First-principles data

Q: What does GGA-PBEsol give for open-framework elemental silicon (Si24)?
A: The B0 is 82 GPa.
Measurements on it find a bulk modulus of 91 GPa (powder, synchrotron X-ray diffraction in a diamond anvil cell).

Q: What does PET-OMat-S (machine-learned potential) give for CoPd2Fe (P2/m, #10)?
A: The B0 is 163 GPa.

Q: What does PET-OMat-S (machine-learned potential) give for Li5InP (P4/mmm, #123)?
A: The B0 is 25 GPa.

Q: What does DFT-LDA give for chalcopyrite silver gallium diselenide (I-42d, #122)?
A: The B0 is 67 GPa.
In experiments on it, the bulk modulus is 65 GPa (chalcopyrite).

Q: What does MACE-MPA-0 (machine-learned potential) give for lead metatantalate (R3, #146)?
A: The B0 is 81 GPa.

Q: What does GGA-PBE give for Na2MgCd (P63/mmc, #194)?
A: The B0 is 20 GPa.

Q: What does PET-OMat-S (machine-learned potential) give for yttrium(III) chloride (Pm-3m, #221)?
A: The B0 is 36 GPa.

Task: estimate the GGA-PBE result for SrPbTi2O6 (Pmm2).
Answer: B0 58 GPa

Task: estimate the GGA-PBEsol result for Ag2Ga2TeSe3 (Fmm2, #42).
Answer: B0 56 GPa

Q: What does r²SCAN give for LuH2 (Fm-3m) (on the lattice of LaH2)?
A: The B0 is 13 GPa.

Task: estimate the MACE-MPA-0 (machine-learned potential) result for In3P2Sb (Imm2, #44).
Answer: B0 56 GPa

Task: estimate the GGA-PBE result for half-Heusler ScAuSn (F-43m).
Answer: B0 90 GPa

Q: What does Stillinger-Weber (force field) give for CdHg2ZnTe4 (Pmm2, #25)?
A: The B0 is 45 GPa.

Task: estimate the PET-MAD-S 1.6 (machine-learned potential) result for YGa2N3 (P-3m1, #164).
Answer: B0 209 GPa

Task: estimate the GGA-PBEsol result for titanium mononitride.
Answer: B0 301 GPa
As measured, TiN (Fm-3m) has a bulk modulus of 325 GPa (cubic).

Task: estimate the MACE-MPA-0 (machine-learned potential) result for Ba2PbTiO6 (Fm-3m, #225).
Answer: B0 131 GPa